Calculated properties

Task: estimate the PET-OMAD-S (machine-learned potential) result for SnPtS2Te2 (Imm2) (+2% uniaxial strain along [010]).
Answer: average volume per atom 25.7 Å^3/atom

Q: What does Hartree-Fock give for the titanium aluminum oxide TiAlO3 (R3m)?
A: The lowest photon energy hν with α ≥ 10 μm⁻¹ is 14.57 eV, the optical reflectance for 589 nm light is 5.084 %, the refractive index n (λ = 589 nm) is 1.582, the optical constant k at λ = 589 nm is 0.000, the refractive index n (λ = 193 nm) is 1.622 and the optical constant k at λ = 193 nm is 0.000.

Q: What does r²SCAN give for nickel titanium (TiNi) (P4/nmm)?
A: The electronic density of states near the Fermi level (within about 0.2 eV) is 1.205 states/eV per atom and the mean Fermi speed is 2.203 10⁵ m/s.

Q: What does rMS-RPBEl give for tungsten(IV) oxide (WO2) (I4_1/amd)?
A: The enthalpy of formation is -1.44 eV per atom.
In experiments on WO2 (P21/c), the formation enthalpy is -589.5 kJ/mol (298.15 K).

Task: estimate the GGA-PBEsol result for Cu3SbTe4 (I-42m).
Answer: enthalpy of formation -0.02 eV per atom

Task: estimate the AM05 result for Zr4PdPtNi2Si4 (Pm).
Answer: hole eff. mass (directional harmonic avg.) 0.862 m_0

Q: What does GGA-PBEsol give for Al3B3N3SbP2 (P31m)?
A: The average volume per atom is 12.3 Å^3/atom.

Task: estimate the GGA-PBEsol result for Ni (Fm-3m).
Answer: average volume per atom 10.4 Å^3/atom
In the lab, Ni (Fm-3m) shows a volume of 10.94 Å³/atom (293 K, diffraction).

Task: estimate the DFT-LDA result for B2 CoGa.
Answer: electronic density of states near the Fermi level (within about 0.2 eV) 0.706 states/eV per atom and mean Fermi speed 2.695 10⁵ m/s

Task: estimate the vdW-DF-cx result for the cesium potassium chloride CsK2Cl3 (P-3m1).
Answer: isotropic shear modulus μ (Hill approximation) 8.59 GPa, isotropic Young's modulus in the Voigt–Reuss–Hill (VRH) scheme 21.93 GPa, elastic stiffness constant C11 26.78 GPa, elastic stiffness constant C12 8.47 GPa and elastic stiffness constant C13 13.28 GPa

Task: estimate the GGA-PBEsol result for the hafnium platinum nickel germanide Hf3Pt2NiGe3 (P3m1).
Answer: bulk modulus B_0 160 GPa

Q: What does HSE give for ordered GaSi0.5Ge0.5O3 (P31m) (at 9 GPa)?
A: The calculated E_g is 5.27 eV.

Q: What does r2SCAN+D3(BJ) give for C4H3Cl2NS (P21/c) (at 1.5 GPa)?
A: The a-axis lattice constant is 3.953 angstrom, the b-axis length is 16.37 angstrom, the lattice constant c is 8.791 angstrom, the density ρ is 1.964 g/cc, the mean nearest-neighbour distance is 1.329 angstrom and the shortest N–neighbor distance in the first coordination shell is 1.296 angstrom.
In the lab, C4H3Cl2NS (P21/c) shows a = 4.243, b = 17.151, c = 9.164 Å (single crystal, 293 K, single-crystal X-ray diffraction, on the paper's own axes).

Task: estimate the MACE-MPA-0 (machine-learned potential) result for the Mn-Rh-In compound MnRh2In4 (P4/mmm).
Answer: elastic stiffness constant C44 51.43 GPa, max. Γ phonon freq. (computed cell) 192.8 cm⁻¹, Poisson's ratio (Voigt–Reuss–Hill average) 0.352, polycrystalline P-wave velocity 3.892 km s⁻¹, transverse wave speed c_T in a polycrystalline solid 1.860 km s⁻¹ and Debye temperature Θ_D from the average sound velocity 232.7 K

Task: estimate the HSE result for In3Al4As4Sb3 (R3m).
Answer: calculated E_g 0.37 eV

Q: What does HSE give for C54 RuAl2?
A: The calculated min. direct gap is 1.736 eV.